First-principles data

ordered Ge₀.₅Si₁.₅MoN₄ (Pm, monoclinic); DFT (r2SCAN); density 5.06 g/cc
Zn₂SiTe₄ (I4̄, tetragonal); hybrid DFT (HSE06); calculated band gap Eg 1.7 eV
SiBO₃F (R3, rhombohedral); hybrid DFT (HSE06); calculated band gap Eg 8.2 eV
LiFeCrO₄ (Pmn2₁, orthorhombic); r²SCAN+U; atomic volume 10 Å³ per atom
Rh₃O₅F (Pmn2₁, orthorhombic); DFT-PBE; atomic volume 11 Å³ per atom
GaBP2O8 (P3221); DFT (r2SCAN); formation enthalpy -2.4 eV/atom
4H-BaMnO₃; hybrid DFT (HSE06); atomic volume 13 Å³ per atom [experiment: BaMnO3 (R-3m): volume 12.93 Å³/atom (diffraction)]
YScSe₃ (Fddd, orthorhombic); r²SCAN+rVV10; atomic volume 26 Å³ per atom